* CaHfN2 (Pmmn): LDA theoretical energy gap 1.70 eV
* C12H8Br2AuN4 (P-1): HSE06+D3(BJ) (remark: doubtful: a missing or small moment may come from starting with too little spin, or none) theoretical energy gap 0.00 eV
* Ga3U (Pm-3m): HSE06 theoretical energy gap 0.00 eV [experimental value: band gap = 0 eV (a metal, no gap)]
* GeIr2Si3Ti4 (Amm2): WC theoretical energy gap 0.00 eV
* MoS3SeW, 2D sheet, +2% uniaxial strain in its plane, at right angles to a shortest lattice vector, other dimensions held: GW (G0W0@r²SCAN) theoretical energy gap 2.50 eV
* B2 TiAu (Pm-3m), at 2.5 GPa: LDA (VWN) theoretical energy gap 0.00 eV
* SrSnHf2O6 (R3): HSE06 theoretical energy gap 4.19 eV
* tetragonal SrZrO3 (I4/mcm), at 12 GPa: TASK theoretical energy gap 5.09 eV
* cesium hexafluorosilicate (Fm-3m): GW (G0W0@PBE) theoretical energy gap 11.03 eV
* Mg3Cd3S4Se2 (P3m1), +1.5% biaxial strain in the (0001) plane: M08-HX theoretical energy gap 4.56 eV
* C15 Cr2Nb: PBEsol theoretical energy gap 0.00 eV
* magnesium hexafluorozirconate (P4/mmm), +2.4% biaxial strain in the (001) plane: PBE0 theoretical energy gap 2.59 eV
* BeP2Si (Amm2): r²SCAN theoretical energy gap 0.32 eV
* Ag2Rb2Se4Ti (C222): r²SCAN theoretical energy gap 1.61 eV
* CuOScSe (R-3m): HSE06 theoretical energy gap 1.75 eV
* C10H6Br2N2O4 (P-1), at 2 GPa: rVV10 (remark: doubtful: the cell isn't fully relaxed) theoretical energy gap 1.20 eV